Computed values

rSCAN gives In5AlP2As4 (R3) a calculated E_g of 0.81 eV.
PBE0-1/3 predicts that monoclinic In3Sb2Te6Y (Cm) has a calculated E_g of 1.77 eV.
M11 predicts that hexagonal lithium oxide LiO (P-62m) has a calculated E_g of 9.91 eV. In experiments on LiO (P63/mmc), the optical gap is 3.0 eV (powder, 295 K, UV/Vis diffuse reflectance).
r2SCAN0 predicts that orthorhombic BaS2Sc2Se2 (Cccm) has a calculated E_g of 4.28 eV.
DD-r2SCANH gives trigonal strontium magnesium telluride Sr2MgTe3 (P-3m1) a calculated E_g of 2.92 eV.
optB86b-vdW gives tetragonal scandium palladium copper germanide ScPdCuGe2 (I-4m2) (-3.6% biaxial strain in the (001) plane) a calculated E_g of 0.00 eV.
HSE12s gives orthorhombic CHfSiV (Pmn21) (on the lattice of HfTiCSi) a calculated E_g of 0.00 eV.
HSE06 predicts that orthorhombic Pt2Cu3Ag3 intermetallic (Fmmm) has a calculated E_g of 0.00 eV.
HSE06 predicts that L12 InPt3 (+3.6% uniaxial strain along [001], other dimensions held) has a calculated E_g of 0.00 eV. In experiments on unstrained InPt3 (Cu3Au type, Pm-3m), the band gap is 0 eV (a metal, no gap).
r2SCAN+rVV10 gives rhombohedral As2Ga5P3 (R3m) a calculated E_g of 1.55 eV. As measured, GaAs0.4P0.6 (alloy, F-43m) has a band gap of 2.1 eV (300 K).
PBEsol+DMFT predicts that Nb2AuC (R-3m) has a calculated E_g of 0.00 eV.
LDA gives wurtzite GaP (P63mc) a calculated E_g of 1.27 eV. As measured, GaP (P63mc) has a band gap of 2.19 eV (nanostructure, film, 10 K, photoluminescence excitation).
SOGGA gives rhombohedral AsGa2In2P3 (R3m) a calculated E_g of 0.00 eV.
evGW0@r2SCAN predicts that monoclinic cesium potassium cobalt selenide Cs2KCo3Se6 (C2/m) (+2.4% biaxial strain in the (100) plane) has a calculated E_g of 1.61 eV.
r²SCAN gives hexagonal lithium antimonide Li7Sb (P-6m2) (on the lattice of Mg7Sb) a calculated E_g of 0.00 eV.
HSE06 gives tetragonal CoPt4Ni intermetallic (P4/mmm) (+1.5% uniaxial strain along [100]) a calculated E_g of 0.00 eV.
HSE12s gives tetragonal titanium niobium molybdenum silicide Ti3NbMoSi3 (P4mm) (on the lattice of Ti3NbMoAl3) a calculated E_g of 0.00 eV.
LDA predicts that monoclinic Si (C2/m) has a calculated E_g of 0.15 eV. Measurements on Si (Fd-3m) find a band gap of 1.1 eV (bulk).
TASK gives orthorhombic S2SeY2 (Immm) (on the lattice of Sc2S2Se) a calculated E_g of 2.11 eV.
DD-r2SCANH predicts that Ba2SnPbO6 (C2/m) (+2% uniaxial strain along [100], other dimensions held) has a calculated E_g of 1.68 eV.
HSE06 gives Mg3Pd6Ag2Au (C2/m) (+1.6% biaxial strain in the (001) plane, other dimensions held) a calculated E_g of 0.00 eV.
HSE06 predicts that rhombohedral AlBN2 (R3m) has a calculated E_g of 4.52 eV.
r²SCAN predicts that monoclinic HfPtSSe3 (Pm) has a calculated E_g of 0.50 eV.
HSE12 predicts that Nb2WTiSi4 (Pmm2) has a calculated E_g of 0.00 eV.
HSE06 gives tetragonal Pb2SeTe (P4/nmm) (+0.8% biaxial strain in the (001) plane) a calculated E_g of 0.87 eV. When unstrained PbSe0.5Te0.5 (alloy, Fm-3m) is measured, the band gap is 0.3 eV (300 K, optical gap).
r²SCAN predicts that half-Heusler PdSnZr has a calculated E_g of 0.57 eV.
evGW0@PBEsol gives chalcopyrite MgN2Si (I-42d) (at 10 GPa) a calculated E_g of 5.06 eV. When MgN2Si (Pna21) at ambient pressure is measured, the band gap is 5.6 eV (X-ray emission and absorption).
HISS predicts that CuAl2-type In2Cu (I4/mcm) (+1.5% shear strain between [001] and [100]) has a calculated E_g of 0.00 eV.
HISS gives orthorhombic NbAuAg intermetallic (Cmme) a calculated E_g of 0.00 eV.
LDA predicts that AlVO4 (F-43m) has a calculated E_g of 3.46 eV.
HSE06 gives orthorhombic In4S4SeTe (Imm2) (+1.5% shear strain between [010] and [001]) a calculated E_g of 2.42 eV.
LDA predicts that rhombohedral S2Sb2SnTe2 (R3m) (+0.8% uniaxial strain along [1-100]) (remark: doubtful: the gap is so narrow that the bands may be crossed or inverted) has a calculated E_g of 0.02 eV.